With PBE+D3(BJ), we obtain for CuAu-I ordered As2GaIn (+1.5% axial strain in the [110] direction) (remark: without LO-TO splitting) a highest zone-center phonon of 240 cm⁻¹.
With GGA-PBE, we obtain for ZnTe (F-43m) (+2.4% biaxial strain in the (001) plane, other dimensions held) (remark: without LO-TO splitting) a highest zone-center phonon of 155 cm⁻¹. Experiment gives unstrained ZnTe (zinc blende, F-43m) a highest zone-centre phonon of 177 cm⁻¹ (single crystal, 300 K, off-resonance Raman).